Simulation summary

Formula; Space group; System; Theory; Remark; Result; observed
Sr2Pd3InSn4; P-4m2; neutral Sn interstitial, 30-atom cell; r2SCAN+SOC; -; near-Fermi-level density of states (DOS, window half-width ≈ 0.4 eV) 0.344 states/eV per atom; -
RuCuBr₆; C2/m; 2D form, 2-layer; HSE06+D3(BJ); doubtful: this k-mesh is coarse for a metal; EA 5.79 eV; -
Al₄CO₄ (aluminum tetraoxycarbide); Cmc2₁; -; hybrid DFT (HSE06); -; calculated Eg 5.22 eV; -
U₄O₈BrCl₃; -; 2D form; DFT-PBEsol; doubtful; ionization energy 5.69 eV; -
IrV₉; C2/m; (100) slab, 12.0 Å thin film; DFT (r2SCAN); -; surface energy σ 3.42 J/m2; -
MnCaCl₆; -; neutral V_Cl defect in a sheet, 32-atom supercell; hybrid DFT (HSE06); -; EA 6.18 eV; -
W₄VTiN₆; Pm; -; PBEsol+DMFT; -; "largest long-lived d-shell local moment in the paramagnetic state 0.206 μ_B; max. instantaneous d moment 1.737 μ_B"; -
VPt3; Pm-3m; Hf substituting for Pt, 1 in 24; DFT-PBEsol; -; "near-Fermi-level density of states (DOS, window half-width ≈ 0.4 eV) 1.027 states/eV per atom; spin polarisation near the Fermi level 60.50 %; cell spin magnetic moment 12.93 μ_B; maximum spin magnetic moment on a single atom 1.563 μ_B"; -
AlGa₃PAs₃; P3m1; (112̄0) slab, 5.9 Å thin film; HISS+SOC; -; EA 4.32 eV; -
Bi₂AgSe₃Cl; P2₁/m; (010) slab, 4.1 Å thin film; MS1; doubtful: it includes the strain energy of another functional's geometry; surface energy σ 0.16 J/m2; -
GaMg; Cmcm; (110) slab, 11.0 Å thin film; DFT-PBEsol; -; surface energy σ 0.78 J/m2; -
AuAgTa₄; P1; -; r2SCAN+SOC; -; calculated Eg 0.00 eV; -
CaPt4Ag; F-43m; neutral Ag-on-Pt antisite, 24-atom cell; hybrid DFT (HSE06); -; near-Fermi-level density of states (DOS, window half-width ≈ 0.4 eV) 0.444 states/eV per atom; -
AlSc₄As₃Se₃; Pmm2; -; DFT-PBEsol; -; "highest phonon frequency at q = 0 for the cell used in the calculation 326.7 cm⁻¹; mixing enthalpy with respect to Pmm2 Al₅As₃Se₃ and Pmm2 Sc₅As₃Se₃ 2.479 meV atom⁻¹"; -
δ-Al₃Pd₂; -; Nb_Pd defect, 1-in-18 replacement; BLYP; doubtful: it includes the strain energy of another functional's geometry; energy of substitution 2.99 eV; -
stannite-type CZTSe; -; Y_Sn defect, 1-in-4 replacement; r2SCAN+SOC; doubtful: it includes the strain energy of another functional's geometry; energy of substitution -2.99 eV; -
Pt2CuAl; P4/mmm; neutral He interstitial, 32-atom cell; DFT (r2SCAN); -; near-Fermi-level density of states (DOS, window half-width ≈ 0.4 eV) 0.212 states/eV per atom; -
CsPbCl2Br; P4/mbm; (100) surface, 7.7 Å film; hybrid DFT (HSE06); -; EA 2.88 eV; -
H6SeSBr2; R3m; -; rev-vdW-DF2; doubtful: it relaxed to a cell whose proportions differ from the given one's by over 8%; heat of formation -0.22 eV/atom; -
CuPdHf; P4/mmm; -; DFT (r2SCAN); -; near-Fermi-level density of states (DOS, window half-width ≈ 0.2 eV) 0.407 states/eV per atom; -
ZnCd₂Se₃; P3m1; (112̄0) slab, 4.2 Å thin film; hybrid DFT (HSE06); -; ionization energy 6.36 eV; -
GaRhLa; P4/nmm; neutral Hᵢ defect, 24-atom supercell; DFT-PBEsol; -; near-Fermi-level density of states (DOS, window half-width ≈ 0.4 eV) 0.657 states/eV per atom; -
Ca4IrO6; R-3c; -; DFT (LDA); -; "calculated largest spacing between adjacent energy levels near the Fermi level 2.418 eV; calculated energy gap between occupied and unoccupied states 0.000 eV"; -
PdNiIn3; P-3m1; (10-10) surface, 3.8 Å film; hybrid DFT (HSE06); -; calculated Eg 0.00 eV; -
PdSe (palladium(II) selenide); P4₂/m; Ge_Se defect, 1-in-16 replacement; PET-MAD-S 1.6 (machine-learned potential); -; energy of substitution 0.93 eV; -
AgCuS (silver copper sulfide); Pnma; -; r2SCAN+D3(BJ)-ATM; -; calculated smallest direct gap 0.664 eV; AgCuS (room-temperature orthorhombic (beta), Cmc21): band gap 0.9 eV (optical diffuse reflectance)
MnAl (manganese aluminum); Pm3̄m; Nb_Al defect, 1-in-16 replacement; DFT (r2SCAN); -; "near-Fermi-level density of states (DOS, window half-width ≈ 0.4 eV) 0.532 states/eV per atom; spin polarisation near the Fermi level -30.08 %; maximum spin magnetic moment on a single atom 3.402 μ_B"; -
Pt₂Ta₅Ti; P4̄m2; neutral Ta_Ti defect, relative to the pure elements, supercell of 32 atoms; SCAN+rVV10; doubtful: it includes the strain energy of another functional's geometry; formation enthalpy 0.60 eV; -
Al₂Nb₂Ti₃; R3̄m; neutral Nb_Ti defect (next to 6 Al, 2 Nb and 6 Ti), relative to the pure elements, supercell of 28 atoms; LAK; doubtful: it includes the strain energy of another functional's geometry; formation enthalpy 0.14 eV; -
InAg₂Au₃; Pmmn; (100) slab, 9.6 Å thin film; HISS; -; calculated Eg 0.00 eV; -
ε-iron monosilicide; -; Cd_Fe defect, 1-in-32 replacement; hybrid DFT (HSE06); -; "calculated largest spacing between adjacent energy levels near the Fermi level 1.241 eV; calculated energy gap between occupied and unoccupied states 1.241 eV"; undoped FeSi (P213): band gap 0.04 eV (approximate, correlated semiconductor, low-temperature gap)
Sn₁₂CuAu₆; R3̄; -; TM; doubtful; near-Fermi-level density of states (DOS, window half-width ≈ 0.4 eV) 0.402 states/eV per atom; -